DFT results

According to QSGW with the vertex, monoclinic NaSbS2 (space group C2/c) (on the r2SCAN structure) has a theoretical minimum vertical gap between the valence and conduction bands of 2.07 eV. Measurements on NaSbS2 (alloy, Fm-3m) find a smallest direct gap of 2.0 eV (film, optical absorption).

At the PBE+D3 level, KEuGeS4 (space group P21) shows a unit cell dimension a of 6.618 Å, a cell length b of 6.485 Å, a c of 8.631 Å and a unit cell parameter beta of 108.24 °.